- half-Heusler LuNiSb (F-43m): PBE volume 20.6 Å³ per atom [lab value: volume 20.04 Å³/atom (diffraction)]
- FeVO4·H2O (No. 15): r2SCAN+U volume 10.9 Å³ per atom [lab value: VFeH2O5 (P-1): volume 10.54 Å³/atom (diffraction)]
- Sc4Rh7Al6 (No. 229): r²SCAN volume 15.9 Å³ per atom
- Ir10Pd4P5 (No. 123), spin polarisation off: r²SCAN volume 14.5 Å³ per atom